Lu2Si2O7 (P41212), neutral silicon vacancy (VSi), 44-site supercell; r2SCAN (remark: doubtful); calculated maximum gap around the Fermi energy: 3.238 eV; vs expt.: undoped Lu2Si2O7 (C2/m): optical gap = 7.15 eV (10 K, exciton peak in synchrotron VUV luminescence excitation)
Hf6InGaN (P3m1); r²SCAN+D3(BJ); volume per atom: 19 A^3/atom
Co2Pt4Ni3 (C2/m); r2SCAN; volume per atom: 13 A^3/atom
WCrB(100) surface (Immm), film thickness 4.6 Å; TASK; density of states N(E) averaged over approximately E_F ± 0.2 eV: 0.930 states/eV per atom